With DFT-r2SCAN, we obtain for Ba2Be4Al2O9 (P3) a V/N of 11.0 A^3/atom.
As measured, LaN (Fm-3m) has a volume of 18.30 Å³/atom (diffraction). Calculations on LaN (Imm2) with DFT-r2SCAN yield a V/N of 18.8 A^3/atom.
With DFT-r2SCAN, we obtain for Cs4CdZnO4 (I222) a V/N of 23.3 A^3/atom.
Calculations on SnTeO5 (C2221) with DFT-r2SCAN yield a V/N of 11.5 A^3/atom.
Calculations on La3CuBeS6 (P63) with DFT-r2SCAN yield a V/N of 25.1 A^3/atom.
Calculations on ScHfOs2 (Fm-3m) with DFT-r2SCAN yield a V/N of 16.7 A^3/atom.
Calculations on NiGeTe (P21/c) with DFT-r2SCAN yield a V/N of 19.1 A^3/atom.
Calculations on spinel CuInSnS4 (Imma) with r2SCAN+rVV10 yield a V/N of 20.5 A^3/atom.
Calculations on Li4Ni5O7 (P-3m1) with DFT-r2SCAN yield a V/N of 8.5 A^3/atom.
Calculations on IrGaSn (F-43m) with DFT-r2SCAN yield a V/N of 19.2 A^3/atom.
With DFT-r2SCAN, we obtain for K2Zn2BeO4 (P-1) a V/N of 12.8 A^3/atom.
With DFT-r2SCAN, we obtain for NdCdSn (Pnma) a V/N of 26.6 A^3/atom.